Calculated properties

GeP [P-3m1], sheet, 4 layers by MACE-MPA-0+D3(BJ) (machine-learned potential) → cleaving energy 0.60 J/m2
ordered K$_{0.5}$Na$_{0.5}$MgP [#99], neutral Na-on-Mg antisite, 24-atom supercell, elemental reference states by MACE-MPA-0+D3(BJ) (machine-learned potential) → energy of formation 1.19 eV
Zn$_8$AgSe$_9$ [#8], middle dopant pair by optB88-vdW (remark: doubtful: it includes the strain energy of another functional's geometry) → energy of the pair relative to the two isolated defects -0.055 eV
ordered Zr$_{0.5}$Ti$_{0.5}$As [#186] by PET-MAD-S 1.6 (machine-learned potential) → stiffness matrix element C44 106.7 GPa, ν (Hill average) 0.236, longitudinal sound speed in the polycrystalline material 5.619 km/s, transverse wave speed c$_T$ in a polycrystalline solid 3.302 km/s, Debye temperature from elastic constants 408.7 K
Ti$_9$VSi$_6$ [#149], neutral Ti monovacancy (site 3 of 4), supercell size: 32 atoms by GGA-PBEsol → D(E) averaged from about 0.4 eV below to about 0.4 eV above E$_F$ 0.727 states/eV per atom
MnFe$_8$Pt$_3$ [#10] by GGA-PBEsol (remark: not the ground state) → D(E) averaged from about 0.4 eV below to about 0.4 eV above E$_F$ 1.302 states/eV per atom, electron spin polarization in an energy window around E$_F$ -16.80 %, largest atomic spin magnetic moment 3.028 Bohr magnetons
Hf$_5$Fe$_4$Pd [#123] by SevenNet-l3i5 (machine-learned potential) → atomic volume 16.1 Å³ per atom
TiAlTa2C4 [P2/m], neutral Ta-on-Ti antisite, 32-atom cell by HSE → D(E) averaged from about 0.4 eV below to about 0.4 eV above E$_F$ 0.195 states/eV per atom
Pd$_2$PtCu$_2$ [#6] by EAM (force field) → atomic volume 13.8 Å³ per atom
ordered In$_{0.8}$Ga$_{0.2}$P [#119] by r2SCAN+D3(BJ) → formation enthalpy -0.38 eV per atom
GaPbIO$_6$ (11$\bar{2}$0) surface [#149], 5.2 Å thick layer by optPBE-vdW → E$_{vac}$ − E$_{CBM}$ 4.41 eV
Sc$_5$Ru$_4$In (101) surface [#123], 9.4 Å thick layer by GGA-PBEsol → surface energy per unit area 2.17 J/m2
ordered PtS$_{0.25}$Se$_{1.25}$Te$_{0.5}$ [#1], neutral Se self-interstitial, supercell size: 24 atoms by r2SCAN+rVV10 → greatest distance moved by any host atom 0.815 Å
Mn$_2$Fe$_5$ [#2] by r²SCAN → formation enthalpy 0.11 eV per atom
BeCN$_2$ [#119], substitutional B impurity at the C site, on 1 of 9 sublattice sites by GAM → calculated widest DOS gap near the Fermi level E$_F$ 3.864 eV, calculated electronic gap between occupied and empty levels 0.000 eV
La5FeAg2 [Pbam] by HISS → D(E) averaged from about 0.4 eV below to about 0.4 eV above E$_F$ 0.881 states/eV per atom
ScNi$_5$ [#191] by r²SCAN → unit-cell parameter a 4.704 Å, c-axis length 3.917 Å [experiment: a = 4.69, c = 3.887 Å (diffraction)]
BaLaTe$_2$ (11$\bar{2}$0) surface [#166], 4.6 Å thick layer by r2SCAN+rVV10 → D(E) averaged from about 0.2 eV below to about 0.2 eV above E$_F$ 0.947 states/eV per atom
Ti$_6$CoCu [#139] by HSE → calculated electronic band gap 0.00 eV
Hf3NbN4 [C2/c] by r²SCAN → average bond length from Nb to its 6 closest atoms 2.308 Å
In$_4$Al$_3$As$_4$Sb$_3$ [#44], neutral As monovacancy (site 3 of 4), 28-atom supercell, elemental reference states by r²SCAN (remark: doubtful) → energy of formation 2.52 eV
Rh$_5$AgIn$_4$ (101) surface [#123], 12.5 Å thick layer by r²SCAN → D(E) averaged from about 0.2 eV below to about 0.2 eV above E$_F$ 0.494 states/eV per atom
Ba$_2$MgGa$_4$Al$_3$ [#21], substitutional Pb impurity at the Ga site (site 3 of 3), on 1 of 12 sublattice sites by GGA-PBEsol → substitutional energy 0.27 eV
In2Ga2P3As [P3m1], (11-20) surface, 6.0 Å film by HISS → E$_{vac}$ − E$_{VBM}$ 6.08 eV